{"compound": "Ge2BiSbSe5", "space_group": "Cm", "method": "HSE06", "heat of formation [eV/atom]": -0.22}
{"compound": "CaCuF6", "space_group": "R-3", "system": "under biaxial strain of -1.6% in the (0001) plane", "method": "r2SCAN", "DOS spin polarization near EF [%]": 100, "largest atomic spin magnetic moment [Bohr magnetons]": 0.662, "strain energy per atom [meV per atom]": 0.642, "mean in-plane normal stress in the tension-positive convention [GPa]": -0.714}
{"compound": "Ca2Zn3CdSe4Te2", "space_group": "P1", "method": "LDA", "computed minimum vertical band gap [eV]": 1.065}
{"compound": "rock-salt barium oxide", "space_group": "Fm-3m", "system": "(001) in-plane biaxial strain of +1%, no out-of-plane cell relaxation", "method": "PBEsol", "remark": "doubtful: two programs disagree under PBEsol; without LO-TO splitting", "highest optical phonon frequency at Γ [cm-1]": 105, "expt.": "unstrained BaO (Fm-3m): highest zone-centre phonon = 146 cm⁻¹ (infrared TO mode)"}
{"compound": "MgHg3S3Te", "space_group": "Pmn21", "system": "in the unit cell of CdHg3S3Te", "method": "HSEsol", "computed minimum vertical band gap [eV]": 1.087}
{"compound": "W2Ni", "space_group": "Cmmm", "system": "in the unit cell of W2Mo", "method": "r2SCAN", "density of states N(E) averaged over approximately EF ± 0.2 eV [states/eV per atom]": 0.989}
{"compound": "In2Ga2AsP3", "space_group": "R3m", "method": "SevenNet-0 (machine-learned potential)", "lowest optical-branch frequency at the BZ center (negative for an imaginary mode) [cm-1]": 20.12}
{"compound": "Sr2AgAuPSb", "space_group": "Cm", "method": "PET-OMAD-S (machine-learned potential)", "K0 [GPa]": 56}
{"compound": "Cu2InMnSe4", "space_group": "I-42m", "method": "PBEsol+DMFT", "max. long-lived d moment (PM state) [Bohr magnetons]": 4.345, "maximum instantaneous local moment of a d shell [Bohr magnetons]": 4.409}
{"compound": "carbon", "space_group": "R-3m", "system": "ε_[0001] = +2.4%, uniaxial", "method": "vdW-DF-C09", "strain energy per atom [meV per atom]": 0.969, "uniaxial normal stress (compression negative) [GPa]": 1.261}
{"compound": "rhombohedral potassium niobate", "space_group": "R3m", "method": "ωB97X", "mean atomic volume [Å³/atom]": 13.2, "expt.": "KNbO3 (P4mm): volume = 12.98 Å³/atom (diffraction)"}
{"compound": "TiCuAl", "space_group": "P63/mmc", "method": "PBEsol+SOC", "density of states N(E) averaged over approximately EF ± 0.2 eV [states/eV per atom]": 0.968}
{"compound": "Ca3SnSe4", "space_group": "Pm-3m", "method": "PBE0-1/3", "computed bandgap [eV]": 1.68}
{"compound": "WVS3Se", "space_group": "P3m1", "system": "under biaxial strain of +0.5% in the (0001) plane", "method": "rVV10", "density of states N(E) averaged over approximately EF ± 0.2 eV [states/eV per atom]": 0.335, "DOS spin polarization near EF [%]": -64.42, "largest atomic spin magnetic moment [Bohr magnetons]": 0.777, "strain energy per atom [meV per atom]": 0.691, "mean in-plane normal stress in the tension-positive convention [GPa]": 1.126}
{"compound": "PdNiTe4", "space_group": "P2/m", "method": "rVV10", "density of states N(E) averaged over approximately EF ± 0.4 eV [states/eV per atom]": 0.567, "largest normal-mode wavenumber at the simulation cell's Brillouin-zone center [cm-1]": 199.8}
{"compound": "YMoN3", "space_group": "Ama2", "system": "under biaxial strain of +1.5% in the (010) plane", "method": "PBEsol", "strain energy per atom [meV per atom]": 4.793, "mean in-plane normal stress in the tension-positive convention [GPa]": 3.505}
{"compound": "NaMgCuSe2", "space_group": "P2/c", "method": "HSE06", "remark": "doubtful", "harmonic mean of the directional hole effective masses [m0]": 0.844}
{"compound": "FrRb2Ag3Bi2", "space_group": "R-3m", "method": "PBEsol", "mean atomic volume [Å³/atom]": 34.8}
{"compound": "AlAsTe2", "space_group": "R3m", "method": "PBEsol", "lowest optical-branch frequency at the BZ center (negative for an imaginary mode) [cm-1]": 47.63}
{"compound": "AgZn2AlSe4", "space_group": "I-42m", "method": "r2SCAN", "lattice constant a [Å]": 5.812, "cell parameter along the c axis [Å]": 11.21, "ρ_calc [g/cc]": 5.101, "mean nearest-neighbour (NN) spacing [Å]": 2.443, "average distance from Se to its 4 nearest neighbors [Å]": 2.490}
{"compound": "ordered AlP0.6Sb0.4", "space_group": "R3m", "system": "under biaxial strain of -1.5% in the (10-10) plane", "method": "HISS+SOC", "computed bandgap [eV]": 0.63}
{"compound": "BaIn2Se2Te2", "space_group": "Cccm", "method": "vdW-DF3-opt1", "harmonic mean of the directional hole effective masses [m0]": 0.734}
{"compound": "Cd3Zn2S4Te", "space_group": "Imm2", "method": "SevenNet-l3i5 (machine-learned potential)", "K0 [GPa]": 53}
{"compound": "SrLiAs", "space_group": "P63/mmc", "method": "HSE06", "remark": "without LO-TO splitting", "highest optical phonon frequency at Γ [cm-1]": 388}
{"compound": "ordered Sc0.75Al0.25N", "space_group": "R-3m", "system": "under biaxial strain of +1% in the (0001) plane", "method": "PET-OMat-S (machine-learned potential)", "mean atomic volume [Å³/atom]": 10.9}
{"compound": "Pb2ZnSnTe4", "space_group": "P4mm", "method": "HSE06", "computed bandgap [eV]": 0.00}
{"compound": "KC2N2Br", "space_group": "C2/m", "method": "WC", "lowest optical-branch frequency at the BZ center (negative for an imaginary mode) [cm-1]": -66.07}
{"compound": "CoPt3", "space_group": "I4/mmm", "method": "PBEsol", "heat of formation [eV/atom]": -0.04}
{"compound": "Ca3Mg2Cu2P4", "space_group": "P-3m1", "method": "PBEsol", "remark": "without LO-TO splitting", "highest optical phonon frequency at Γ [cm-1]": 363}
{"compound": "TaIrGe", "space_group": "F-43m", "method": "PET-OMat-S (machine-learned potential)", "mean atomic volume [Å³/atom]": 18.2}
{"compound": "Cs4TlI3Cl2", "space_group": "P1", "method": "r2SCAN", "remark": "doubtful", "harmonic mean of the directional hole effective masses [m0]": 5.738}
{"compound": "NiAs-type chromium monotelluride", "space_group": "P63/mmc", "method": "r²SCAN+rVV10", "net magnetic moment μ [μB/atom]": 2.00, "expt.": "saturation moment per atom = 1.25 μB (0 K)"}